{"formula": "Al3In2N6Y", "sg": "P3m1", "xc": "PET-MAD-S 1.6 (machine-learned potential)", "V/N [Å3/atom]": 10.7}
{"formula": "NbO6RuSr2", "sg": "P4/mmm", "case": "under uniaxial strain of -1% in the [001] direction", "xc": "SevenNet-0 (machine-learned potential)", "V/N [Å3/atom]": 13.1}
{"formula": "InGaS2", "sg": "P-6m2", "case": "on the lattice of InGaSe2", "xc": "PBE+D3(BJ)", "bulk modulus K [GPa]": 12}
{"formula": "fluorite CdF2", "sg": "Fm-3m", "case": "at 12 GPa", "xc": "r²SCAN", "lattice constant a [Å]": 5.252, "theoretical density [g/cc]": 6.895, "nearest-neighbor distance averaged over all atoms [Å]": 2.274, "shortest Cd–neighbor distance in the first coordination shell [Å]": 2.274, "maximum first-shell Cd–neighbour separation r_max [Å]": 2.274, "volumetric change [%]": -8.170, "measured": "CdF2 (Fm-3m) at ambient pressure: density = 6.33 g/cm³ (298 K); CdF2 (cubic, Fm-3m) at ambient pressure: a = 5.388 Å"}
{"formula": "Ba2CrCuF8", "sg": "Fmmm", "case": "biaxial ε∥ = +0.75%, (100) plane", "xc": "GGA-PBE", "calculated energy gap [eV]": 0.00}
{"formula": "NbRu2Ti", "sg": "Fm-3m", "case": "external pressure of 5 GPa", "xc": "GGA-PBEsol", "remark": "without LO-TO splitting", "ω_max(Γ) [cm⁻¹]": 224}
{"formula": "ordered Ba0.5Sr0.5HfO3", "sg": "Cmmm", "case": "under uniaxial strain of -0.75% in the [100] direction", "xc": "HSE06@PBE", "calculated min. direct gap [eV]": 5.578}
{"formula": "Ni3Ru2Sn2", "sg": "Pnma", "xc": "GGA-PBE", "lattice constant a [Å]": 8.508, "lattice constant b [Å]": 4.183, "length of lattice vector c [Å]": 12.01}
{"formula": "CuAu-ordered Ga0.5Al0.5N", "xc": "MACE-MPA-0 (machine-learned potential)", "formation energy [eV/atom]": -0.99}
{"formula": "HfN5Nb2Ta2", "sg": "R-3m", "xc": "PET-OMat-S (machine-learned potential)", "V/N [Å3/atom]": 11.1}
{"formula": "HfVTe4", "sg": "P2/m", "xc": "HSEsol", "maximum site-projected spin moment [μB]": 1.876}
{"formula": "B3InSb4", "sg": "Pm", "xc": "PET-MAD-S 1.6 (machine-learned potential)", "remark": "without LO-TO splitting", "ω_max(Γ) [cm⁻¹]": 574}
{"formula": "AlGaO3", "sg": "R-3", "case": "uniaxial ε_[0001] = +2.4%, ε⊥ = 0", "xc": "GGA-PBE", "CBM effective mass [mₑ]": 0.30}
{"formula": "strontium stannate", "sg": "Pm-3m", "case": "external pressure of 20 GPa", "xc": "r²SCAN", "CBM effective mass [mₑ]": 0.27}
{"formula": "YGaAlN3", "sg": "Imm2", "case": "+0.8% biaxial strain in the (001) plane", "xc": "GGA-PBEsol", "calculated min. direct gap [eV]": 1.491}
{"formula": "ordered Cd2Sn0.5Si0.5O4", "sg": "F-43m", "xc": "MACE-MPA-0 (machine-learned potential)", "remark": "without LO-TO splitting", "ω_max(Γ) [cm⁻¹]": 710}
{"formula": "C2N2S2Sr", "sg": "C2/c", "case": "biaxial ε∥ = -1%, (001) plane", "xc": "r²SCAN", "calculated min. direct gap [eV]": 4.277}
{"formula": "CMoN3TaV2", "sg": "P3m1", "case": "biaxial ε∥ = -1.2%, (0001) plane", "xc": "GGA-PBE", "perpendicular strain ε⊥ along the (0001) normal [%]": 0.501}
{"formula": "FeO6V2", "case": "2D form", "xc": "GGA-PBEsol", "nearest-neighbor distance averaged over all atoms [Å]": 1.914, "thickness excluding van der Waals radii [Å]": 1.945, "lattice constant a [Å]": 4.997, "average V-site bond length (6 nearest neighbors) [Å]": 1.906}
{"formula": "InN4Sc2Y", "sg": "P2/m", "case": "under uniaxial strain of +1% in the [001] direction", "xc": "r²SCAN", "V/N [Å3/atom]": 12.7}
{"formula": "ordered Mg0.75Zn0.25O", "sg": "C2/m", "case": "ordering with C2/m symmetry, 46% of pairs unlike", "xc": "MACE-MPA-0 (machine-learned potential)", "V/N [Å3/atom]": 9.8}
{"formula": "Ag2Cl6Re", "sg": "R-3", "xc": "HSE06@PBE", "remark": "not the ground state", "magnetic moment [Bohr magnetons per atom]": 0.33}
{"formula": "Na2LiNbO4", "sg": "P-6m2", "xc": "GGA-PBE", "V/N [Å3/atom]": 13.0}
{"formula": "hcp iron", "sg": "P6_3/mmc", "case": "under uniaxial strain of +3% in the [11-20] direction", "xc": "PW91", "remark": "doubtful", "V/N [Å3/atom]": 10.5, "measured": "unstrained Fe (Im-3m): volume = 11.70 Å³/atom (8 K, diffraction)"}